GGA-PBE run on Ba3SrO4 (space group Pm-3m), neutral O vacancy (next to 6 Ba), 32-atom cell finished: mean outward shift of the defect site's first shell of neighbours = 0.096 Å, largest shift of a host atom = 0.096 Å
r²SCAN+D3(BJ) run on monoclinic BiSb3Se4Te2 (space group Pm), isolated sheet, 1-layer finished: electron affinity = 4.63 eV
PET-OMat-S (machine-learned potential) run on orthorhombic InBAlAs3 (space group Imm2), (100) slab, 7.6 Å thick finished: surface energy = 0.49 J/m2
GGA-PBEsol run on rhombohedral Lu2S3 (space group R-3c) finished: volume = 23.1 Å³/atom
GGA-PBE run on rhombohedral ordered In0.4Al0.6P0.4As0.6 (space group R3m), (11-20) slab, 6.2 Å thick finished: surface energy = 0.65 J/m2
PET-OMat-S (machine-learned potential) run on Ca3SiGe5 (space group R3) finished: bulk modulus = 52 GPa
GGA-PBE run on orthorhombic ordered Zr0.5Ti0.5Si (space group Pmn21), (100) slab, 7.5 Å thick finished: surface energy = 1.83 J/m2
rev-vdW-DF2 run on alpha-GeSe (space group Pnma) finished: lattice constant a = 11.00 Å, lattice constant b = 3.891 Å, lattice constant c = 4.381 Å; vs observed: a = 10.84 Å (orthorhombic layered alpha phase, powder, Pnma setting, X-ray diffraction reference card, on the paper's own axes)